Calculated properties

Crystal	Symmetry	Case	experimental value	Functional	Remark	Result
Mg2Hg2STe3	Cm	-	-	PET-OMat-S (machine-learned potential)	-	average volume per atom 33 Å³ per atom
CaCuIn	P-62m	(10-10) surface, 12.7 Å film	-	LDA	-	DOS within ~0.2 eV of EF 0.594 states/eV per atom
VInF₃	Pm3̄m	-	-	PBEsol	-	calculated HOMO-LUMO energy gap ΔEHL 0.062 eV
BaCaZnIn	F4̄3m	zirconium-for-calcium substitution (Zr_Ca), 1 of 8 replaced	-	r2SCAN	doubtful	substitutional energy 1.1 eV
Pd14InSb	P4/mmm	neutral In-on-Pd antisite (site 2 of 5), 32-atom cell, from the pure elements	-	PET-OMat-S (machine-learned potential)	-	energy of formation -1.6 eV
BaIrRhP₂(100) surface	I4̄m2	3.9 Å thick layer	-	BLYP	-	calculated VBM–CBM gap 0.0 eV
RbNaMg₂P₂	P4mm	cesium-for-rubidium substitution (Cs_Rb), 1 of 8 replaced	-	SOGGA	doubtful: it includes the strain energy of another functional's geometry	substitutional energy 0.0 eV
Sr₃Au₉Ag₂	C2/m	neutral boron at an interstitial site (Bᵢ), relative to the pure elements, supercell of 28 atoms	-	MS-B86bl	doubtful: it includes the strain energy of another functional's geometry	energy of formation 1.7 eV
BaSr₂CaSb₂O	I4mm	-	-	LDA	-	polycrystalline transverse sound velocity 2.239 km s⁻¹; Debye temperature derived from elastic moduli 240.2 K
Li₆S₂Se(101) surface	I4/mmm	7.9 Å thick layer	-	PBEsol	-	surface energy γ 0.5 J m⁻²
CaPt₂Ga₂	P4/nmm	-	-	PET-MAD-S 1.6 (machine-learned potential)	-	C44 32.29 GPa; polycrystalline Poisson's ratio ν (Hill average) 0.398; longitudinal wave speed cL in a polycrystal 3.475 km s⁻¹; polycrystalline transverse sound velocity 1.431 km s⁻¹; Debye temperature derived from elastic moduli 181.4 K
Cs2Mn3Te4	Ibam	As substituting for Te, 1 in 16	-	PET-OMat-S (machine-learned potential)	not the ground state	substitutional energy 1.0 eV
NiGeO3	R-3	(11-20) surface, 9.9 Å film	-	HSE03	-	maximum spin magnetic moment on a single atom 1.751 μ_B
RuIr₂Co₉	P6̄m2	iron-for-cobalt substitution (Fe_Co) (site 5 of 5), doped with 2.78% iron	-	r2SCAN	-	DOS within ~0.4 eV of EF 0.902 states/eV per atom; degree of spin polarisation around EF -40.80 %; total magnetic moment per cell 67.83 μ_B; maximum spin magnetic moment on a single atom 2.754 μ_B
Ba₂AlNbO₆	P4/mmm	neutral niobium monovacancy (V_Nb), 40 atoms/cell	-	r²SCAN-L	-	total magnetic moment per cell 5 μ_B; maximum spin magnetic moment on a single atom 0.534 μ_B
HfPdAu₂(001) surface	Pmmn	5.0 Å thick layer	-	PBEsol	-	surface energy γ 1.4 J m⁻²
alpha-MoB₂	P6/mmm	-	volume = 8.36 Å³/atom (diffraction)	PBEsol	-	average volume per atom 9 Å³ per atom
Sc₅AuCu₄(110) surface	P4/mmm	9.2 Å thick layer	-	HSE06	doubtful: it includes the strain energy of another functional's geometry	surface energy γ 1.3 J m⁻²
Ti₂WCu	P4/mmm	neutral titanium monovacancy (V_Ti), relative to the pure elements, supercell of 32 atoms	-	r²SCAN+D3(BJ)-ATM	-	energy of formation 3.5 eV
LaHfRh₂(110) surface	P4/mmm	4.6 Å thick layer	-	TM	-	calculated VBM–CBM gap 0.0 eV
SrCaSSe	R3m	neutral S vacancy, 28-atom cell, from the pure elements	-	r²SCAN+D3(BJ)-ATM	-	energy of formation 5.6 eV
Mg₂Pt₅Sb	Pbam	neutral magnesium-on-antimony antisite (Mg_Sb), 32 atoms/cell	-	r2SCAN	-	DOS within ~0.4 eV of EF 0.257 states/eV per atom
HfRhSn	P6̄2c	neutral oxygen at an interstitial site (Oᵢ), 36 atoms/cell	-	HSE06	-	DOS within ~0.4 eV of EF 0.213 states/eV per atom
SnGe3Se3Te	Cm	(010) surface, 8.1 Å film	-	r2SCAN	-	E_vac − E_VBM 5.0 eV
CaIr2O6	P-31m	-	-	MACE-MPA-0 (machine-learned potential)	-	bulk modulus K 90 GPa
Ti₅Si(101̄0) surface	R32	5.7 Å thick layer	-	HSE06	-	work function φ 3.3 eV
Ta3Mo4Cr	P4/mmm	(110) surface, 4.5 Å film	-	HSEsol	-	work function φ 4.7 eV
Pb₃S₂Te	P1̄	antimony-for-tellurium substitution (Sb_Te), 1 of 4 replaced	-	r2SCAN	-	calculated largest energy gap near the Fermi level 0.703 eV; calculated HOMO-LUMO energy gap ΔEHL 0.000 eV
UPb₂	Cmmm	-	-	PBEsol	-	net magnetization 0.9 μB/atom
CsRbPdS2	Imm2	-	-	rVV10	-	average electron effective mass 0.96 m_0
omega-Ti	-	substitutional silver (Ag_Ti) (14-fold site), 1 of 36 replaced	-	r²SCAN+SOC	doubtful: it includes the strain energy of another functional's geometry	substitutional energy 0.8 eV
K2PbSn2Se4	C2/m	(010) surface, 6.2 Å film	-	HISS+SOC	-	E_vac − E_VBM 5.0 eV